monoclinic Gd2 Mg1 O6 Pt1 [P2₁/c, monoclinic] | HSE06 | theoretical bandgap energy 3.91 eV
NaLa3Te4 [I4/mmm] | r2SCAN | theoretical bandgap energy 0.00 eV
monoclinic NaSbS2 [C2/c] | HSE06 with spin-orbit coupling | theoretical bandgap energy 1.36 eV [lab value: band gap = 1.73 eV (monoclinic, powder, 300 K, UV-Vis diffuse reflectance)]
orthorhombic O7 W1 Y3 [Cmcm, orthorhombic] | r2SCAN+U+rVV10 | theoretical bandgap energy 1.49 eV
orthorhombic N6 Sm1 Ti4 [Cmcm, orthorhombic] | r2SCAN (remark: 4f levels left out) | theoretical bandgap energy 0.00 eV
Cs3Bi [Fm-3m] | evGW0 | theoretical bandgap energy 1.43 eV [lab value: band gap = 0.55 eV (β)]
AgZn2GaS4 [I-42m] | HSE06 | theoretical bandgap energy 2.65 eV
tetragonal Bi1 Cu3 Se4 [I4̄2m, tetragonal] | HSE06 | theoretical bandgap energy 0.00 eV